First-principles data

Compound; Symmetry; Case; Theory; Result; experimental value
Mg3Nb6O11; P-3m1, trigonal; point defect Ni_Nb, substitution level 1/12; r2SCAN; "lattice parameter a 6.039 Å; unit cell dimension c 7.429 Å; relative change in volume per atom -0.496 %"; -
MgHgZn4Te6; P3m1, trigonal; -; r2SCAN; "lattice parameter a 4.400 Å; unit cell dimension c 21.86 Å"; -
CaF2; Fm-3m, cubic; point defect O_F, 3.12% O doping; r2SCAN; "lattice parameter a 5.445 Å; doped-site bond distance d_avg, averaged over the 4 nearest neighbours 2.382 Å; relative change in volume per atom 0.313 %"; -
Tl2SnTe5; Fmmm, orthorhombic; -; r2SCAN; "lattice parameter a 12.05 Å; cell parameter along the b axis 12.06 Å; unit cell dimension c 15.34 Å"; -
V4MoCr3; Pmmm, orthorhombic; -; r2SCAN; "lattice parameter a 2.945 Å; cell parameter along the b axis 4.182 Å; unit cell dimension c 8.257 Å"; -
RuCo2Ni3Al6; Pmm2, orthorhombic; -; PBEsol; "lattice parameter a 2.929 Å; cell parameter along the b axis 5.785 Å; unit cell dimension c 8.397 Å"; -
MgLa2Cu4Si3; C222; Al substituting for Si (5-fold site), 1 in 9; r2SCAN; "lattice parameter a 5.938 Å; cell parameter along the b axis 5.949 Å; unit cell dimension c 10.16 Å; doped-site bond distance d_avg, averaged over the 5 nearest neighbours 2.518 Å; relative change in volume per atom 0.728 %"; -
monoclinic ZnMoO4; -; point defect Sn_Zn, substitution level 1/4; r2SCAN; "lattice parameter a 4.713 Å; cell parameter along the b axis 5.711 Å; unit cell dimension c 4.959 Å; doped-site bond distance d_avg, averaged over the 6 nearest neighbours 2.100 Å; relative change in volume per atom 2.058 %"; -
ordered TiCo2Ga0.5Al0.5; P4/mmm, tetragonal; point defect Pb_Al, substitution level 1/4; r2SCAN; "lattice parameter a 4.133 Å; unit cell dimension c 5.843 Å; doped-site bond distance d_avg, averaged over the 8 nearest neighbours 2.623 Å; relative change in volume per atom 2.522 %"; -
WMo3S2Se6; P-6m2; Te substituting for S, 1 in 6; rev-vdW-DF2; "lattice parameter a 3.282 Å; unit cell dimension c 26.03 Å; doped-site bond distance d_avg, averaged over the 3 nearest neighbours 2.721 Å; relative change in volume per atom 1.929 %"; -
Sr3As2; P-3m1; -; PBEsol; "lattice parameter a 5.214 Å; unit cell dimension c 6.728 Å; volumetric mass density 4.327 g/cm3; average nearest-neighbor distance 3.135 Å; As–neighbour distance averaged over the 8 closest atoms 3.249 Å"; -
ordered MgPbSe1.5Te0.5; P1, triclinic; -; r2SCAN; "lattice parameter a 4.171 Å; cell parameter along the b axis 7.239 Å; unit cell dimension c 7.593 Å"; -
wurtzite-kesterite Ag2ZnSiS4; -; point defect Te_S (site 4 of 4), substitution level 1/16; HSE06; "lattice parameter a 6.471 Å; cell parameter along the b axis 6.679 Å; unit cell dimension c 10.27 Å; doped-site bond distance d_avg, averaged over the 4 nearest neighbours 2.656 Å; relative change in volume per atom 2.427 %"; -
MnFeCoPt; P4mm, tetragonal; point defect Ni_Mn (next to 1 Co, 8 Fe and 5 Mn), 8.33% Ni doping; PBEsol; "lattice parameter a 2.732 Å; unit cell dimension c 19.51 Å; doped-site bond distance d_avg, averaged over the 14 nearest neighbours 2.575 Å; relative change in volume per atom 0.141 %"; -
Y2AuAg3; P4mm, tetragonal; -; r2SCAN; "lattice parameter a 3.730 Å; unit cell dimension c 9.116 Å; volumetric mass density 9.143 g/cm3; average nearest-neighbor distance 2.990 Å; minimum interatomic distance 2.978 Å"; -
TmAuSn; F-43m; -; PBEsol; "lattice parameter a 6.666 Å; volumetric mass density 10.87 g/cm3; average nearest-neighbor distance 2.886 Å; minimum interatomic distance 2.886 Å"; a = 6.599 Å (powder X-ray diffraction)